DFT results

Compound & Space group & Case & Method & Result & observed \\
\hline
SiO$_2$ & R32 & temperature: 600 & r2SCAN meta-GGA & lattice thermal conductivity in its best direction at 600 K by the Boltzmann equation in r2SCAN 3.89 W/(m K); mean lattice thermal conductivity with one isotope of each element at 600 K by the Boltzmann equation in r2SCAN 2.44 W/(m K); share of the heat-carrying phonons' scattering that is by four-phonon collisions at 600 K by the Boltzmann equation in r2SCAN 43.0 %; free path beyond which half of the heat is carried at 600 K by the Boltzmann equation in r2SCAN 1.6 nm; lattice thermal conductivity along a at 600 K by the Boltzmann equation in r2SCAN 1.71 W/(m K); lattice thermal conductivity along b at 600 K by the Boltzmann equation in r2SCAN 1.71 W/(m K) & - \\
ThAu2Sn & P63/mmc & (10-10) surface & r2SCAN meta-GGA & work function 4.38 eV & - \\
Lu$_3$InO$_6$ & R$\bar{3}$ & - & HSE06 hybrid DFT & calculated band gap 4.91 eV & - \\
MnGeO4 & Cmmm & temperature: 300 & HSE06 hybrid DFT & share of the heat-carrying phonons' scattering that is by four-phonon collisions at 300 K by the Boltzmann equation in HSE06 3.6 %; free path beyond which half of the heat is carried at 300 K by the Boltzmann equation in HSE06 79.2 nm & - \\
V$_2$WO$_8$ & Cm & - & r2SCAN+rVV10 & volume 12.8 Å³ per atom & - \\
BaSrSn & Pnma & temperature: 300 & r2SCAN meta-GGA & lattice thermal conductivity along c at 300 K by the Boltzmann equation in r2SCAN 1.11 W/(m K) & - \\
CuMoO$_4$ & C2/c & - & r2SCAN+U & density 3.88 g/cm³ & - \\
CuNb2O6 & Pbcn & - & r2SCAN+U & volume 11.3 Å³ per atom & volume 11.26 Å³/atom (diffraction) \\
Rh4Zn2Ga3 & I4/mmm & - & r2SCAN meta-GGA & volume 13.5 Å³ per atom & - \\
ZrSn2O6 & Pmn21 & - & r2SCAN meta-GGA & density 6.34 g/cm³; energy above competing phases 24 meV/atom; cohesive energy 5.72 eV/atom & - \\
SrFeCuAs$_2$ & Cccm & - & r2SCAN meta-GGA & volume 19.9 Å³ per atom & - \\
Mg$_6$GeSb & P4/nmm & spin-orbit: if heavy & the Boltzmann equation for a metal (r2SCAN, scaled by Ziman's formula, with PBEsol's spin-orbit correction) & phonon-limited resistivity at 77 K by Ziman's formula in r2SCAN, with any correction for spin-orbit coupling 2.34 μΩ cm & - \\
Pt$_2$Te & P6$_3$/mmc & - & r2SCAN, from the Fermi surface & mean plasma frequency 6.10 eV & - \\
TlAg2RhO4 & P-31m & temperature: 300, grain: 50 & r2SCAN meta-GGA & lattice thermal conductivity along c at 300 K by the Boltzmann equation in r2SCAN 4.24 W/(m K); share of the lattice thermal conductivity in r2SCAN at 300 K that is left in grains of 50 nm 56 % & - \\
Rb$_4$Pt$_3$S$_5$ & P6$_3$/mcm & - & HSE06 hybrid DFT & calculated least direct gap 2.61 eV & - \\
GeSi3C4 & I-42m & - & r2SCAN meta-GGA & volume 10.7 Å³ per atom & - \\